HSE06 hybrid DFT run on strontium copper silver phosphide (Sr17Cu18AgP18) (C2) finished: volume per atom = 20.7 Å3/atom
r2SCAN meta-GGA run on β-Ni2As2O7 (C2/m) finished: volume per atom = 11.5 Å3/atom; vs experiment: Ni2As2O7 (P1): volume 11.44 Å³/atom (295 K, diffraction)
r2SCAN+D4 run on praseodymium rhodium iodide (PrRhI) (P4/nmm) finished: volume per atom = 29.2 Å3/atom
r2SCAN+rVV10 run on NbV3Se8 (P-6m2) finished: volume per atom = 21.0 Å3/atom